Computed values

According to rVV10, Nb2O2IBr3 in P1 (+3% uniaxial strain along [010]) has a strain energy of 5.619 meV atom⁻¹ and a σ (uniaxial, tension positive) of 2.452 GPa.
Experiment gives Ga3InN4 (alloy, P63mc) a band gap of 2.55 eV (film, 105 nm, 295 K, optical transmission). According to hybrid DFT (HSE06), Ga$_{3}$InN$_{4}$ in No. 160 has a calculated E$_{g}$ of 1.72 eV.
At the MACE-MPA-0 (machine-learned potential) level, Ta3WMo2 in P4/mmm shows a frequency of the lowest Γ-point optical mode (negative values denote imaginary frequencies) of 70.43 cm-1.
At the PET-MAD-S 1.6 (machine-learned potential) level, InPdHfMg in No. 216 shows a bulk modulus of 103 GPa.
According to hybrid DFT (HSE06), Ag$_{2}$SrS$_{2}$ in No. 139 (keeping the BaAg$_{2}$S$_{2}$ lattice) has a calculated E$_{g}$ of 1.30 eV.
According to DFT-LDA, BaNaSeF in No. 129 has an average electron effective mass of 0.29 m_e.
At the DFT (PBEsol) level, SnInSr in No. 186 shows a formation energy of -0.49 eV per atom.
When unstrained CaSO4 (anhydrite, Cmcm) is measured, the refractive index is 1.575. According to HSE06+BSE, anhydrite (CaSO$_{4}$) (uniaxially strained by +0.8% along [100]) has an E$_{B}$ of the lowest-lying direct exciton of 1.535 eV, an E$_{opt}$ (first bright exciton) of 7.266 eV and a n(589 nm) with excitonic effects of 1.707.
At the DFT (r2SCAN) level, SnY$_{2}$N in No. 166 shows an a of 3.549 Å, a unit-cell parameter c of 22.85 Å, a crystallographic density D$_{x}$ of 6.206 g/cc and a ⟨d$_{NN}$⟩ of 2.633 Å.
According to DFT (r2SCAN), CuFe$_{2}$V in No. 119 (remark: doubtful; without LO-TO splitting) has a highest-frequency Γ mode without LO–TO splitting of 292 cm-1.
According to PET-OMAD-S (machine-learned potential), SrSiSn$_{3}$ in No. 42 (remark: without LO-TO splitting) has a highest-frequency Γ mode without LO–TO splitting of 268 cm-1.
According to DFT (r2SCAN), Sc$_{2}$TeS in No. 194 has a formation energy of -1.79 eV per atom.
According to DFT (PBEsol), BiInRb$_{2}$I$_{6}$ in No. 146 (1 GPa) has a frequency of the lowest Γ-point optical mode (negative values denote imaginary frequencies) of 18.37 cm-1.
At the LDA (VWN) level, HgCdSe$_{2}$ in No. 123 shows a calculated E$_{g}$ of 0.00 eV.
At the SCAN+rVV10 level, Al$_{2}$Se$_{5}$ in No. 87 (remark: doubtful) shows a hole effective mass m$_{h}$* harmonically averaged over directions of 0.697 m_e.
At the hybrid DFT (HSE06) level, ZnMgCa in No. 107 (keeping the CaMgCu lattice) shows a density of states within about 0.2 eV of the Fermi energy of 0.471 states/eV per atom and an average Fermi velocity of 7.382 10⁵ m/s.
According to DFT (PBEsol), NbTaGa$_{2}$O$_{8}$ in No. 65 has a direction-averaged optical dielectric constant of 5.423 and a static refractive index n(0) averaged over directions of 2.329.
According to PET-MAD-S 1.6 (machine-learned potential), Cu$_{2}$MgBaP$_{2}$ in No. 164 (biaxially strained by +1% in the (11$\bar{2}$0) plane) (remark: without LO-TO splitting) has a highest-frequency Γ mode without LO–TO splitting of 267 cm-1.
According to SevenNet-l3i5 (machine-learned potential), BaCdCu2Zn in I-4m2 has a V/N of 22.4 Å³ per atom.
At the RPA@r²SCAN level, SrCdSSe in R3m shows a formation energy of -1.54 eV per atom.
According to PET-OMat-S (machine-learned potential), Nb$_{5}$TiN$_{6}$ in No. 189 (remark: without LO-TO splitting) has a highest-frequency Γ mode without LO–TO splitting of 654 cm-1.
According to DFT (PBEsol), SnGe$_{2}$SiS$_{8}$ in No. 81 has a V/N of 24.1 Å³ per atom.
According to DFT (r2SCAN), PtNb$_{2}$Ta$_{2}$ in No. 8 has a V/N of 17.3 Å³ per atom.
At the hybrid DFT (HSE06) level, Cu$_{3}$Zn$_{5}$ in No. 123 shows a calculated E$_{g}$ of 0.00 eV.